Computed values

## Ba3Ti2S6 (I4/mmm)
hybrid DFT (HSE06) results
theoretical least direct gap: 1.43 eV
density: 3.97 g/cm³
energy above competing phases: 21 meV/atom

## K2BaSrO3 (R3m), no spin
DFT (r2SCAN) results
theoretical least direct gap: 2.52 eV

## LiCuO2 (Fd-3m)
hybrid DFT (HSE06) results
theoretical least direct gap: 2.51 eV
density: 5.02 g/cm³
energy above competing phases: 57 meV/atom

## BaSr2Tc2O7 (I4/mmm)
hybrid DFT (HSE06) results
theoretical least direct gap: 3.08 eV
density: 6.33 g/cm³
energy above competing phases: -6 meV/atom

## Sr2CaAlWN5 (P1)
DFT (r2SCAN) results
theoretical least direct gap: 2.47 eV

## Sr3RuO5 (C2/c)
hybrid DFT (HSE06) results
theoretical least direct gap: 1.97 eV
density: 5.63 g/cm³

## B13As3 (P1)
hybrid DFT (HSE06) results
theoretical least direct gap: 2.32 eV

## AlBSF4 (P-1)
r²SCAN+rVV10 results
theoretical least direct gap: 3.18 eV

## CsRbTe (P-62m)
HSEsol results
theoretical least direct gap: 2.34 eV
theoretical band gap with spin-orbit coupling: 2.19 eV
density: 4.06 g/cm³
energy above competing phases: -5 meV/atom

## FeSiO3 (C2/c)
r²SCAN+U results
theoretical least direct gap: 2.60 eV

## CaY2Ti2O7 (Cm)
r²SCAN+U results
theoretical least direct gap: 1.37 eV

## IrAsP (P21/c)
hybrid DFT (HSE06) results
theoretical least direct gap: 1.77 eV
theoretical band gap with spin-orbit coupling: 1.31 eV

## Li3NbTe4 (P-43m)
hybrid DFT (HSE06) results
theoretical least direct gap: 2.43 eV

## YAl3Se6 (P1)
r²SCAN+rVV10 results
theoretical least direct gap: 1.67 eV

## ordered Cs0.25Rb0.75Au (R-3m)
hybrid DFT (HSE06) results
theoretical least direct gap: 1.80 eV
theoretical band gap with spin-orbit coupling: 0.52 eV

## Ba4GeC3 (C2/m)
DFT (r2SCAN) results
theoretical least direct gap: 0.11 eV

## trigonal silver fulminate (AgCNO)
hybrid DFT (HSE06) results
theoretical least direct gap: 4.32 eV
theoretical band gap with spin-orbit coupling: 4.30 eV

## sodium zirconium oxide (C2/c)
hybrid DFT (HSE06) results
theoretical least direct gap: 6.31 eV
density: 4.11 g/cm³
energy above competing phases: -145 meV/atom
experiment: Na2ZrO3 (hexagonal): density 4 g/cm³

## Mg4BAsSe4 (Cmc21)
r²SCAN+rVV10 results
theoretical least direct gap: 0.55 eV

## GeSiH2 (P213)
hybrid DFT (HSE06) results
theoretical least direct gap: 3.76 eV

## Ra3SrSi2O8 (P-3m1)
hybrid DFT (HSE06) results
theoretical least direct gap: 5.63 eV

## RaGeF6 (F-43m)
hybrid DFT (HSE06) results
theoretical least direct gap: 8.76 eV

## LiScP8 (P-1)
hybrid DFT (HSE06) results
theoretical least direct gap: 1.06 eV

## cotunnite hafnium(IV) oxide (Pnma)
hybrid DFT (HSE06) results
theoretical least direct gap: 4.98 eV
experiment: HfO2 (monoclinic, P21/c): smallest direct gap 5.61 eV (powder, 300 K, diffuse reflectance)